DFT results

aluminum nitride, at 8 GPa | PBE | calculated smallest direct gap: 4.381 eV; vs experiment: AlN (wurtzite, P63mc) at ambient pressure: band gap 6.1 eV (0 K)
Ru-Mo compound RuMo (P-3m1) | PBEsol | density: 11.34 g/cm³ | mean distance to the nearest neighbour: 2.656 Å | lattice constant a: 2.736 Å | lattice constant c: 8.900 Å | mean distance from the Mo site to its 12 nearest neighbours: 2.762 Å
SrGaSiH (P3m1) | PET-OMAD-S (machine-learned potential) | volume: 18 Å³/atom; vs experiment: volume 19.00 Å³/atom (diffraction)
TaMo2CN2 (P3m1) | PBEsol | resistivity times mean free path, ρλ (in the basal plane): 12.00 10⁻¹⁶ Ω m² | resistivity times mean free path, ρλ (along c): 17.22 10⁻¹⁶ Ω m² | Poisson's ratio (Hill average): 0.252 | longitudinal speed of sound in a polycrystal: 7.681 km/s | transverse speed of sound in a polycrystal: 4.422 km/s | elastic Debye temperature: 672.7 K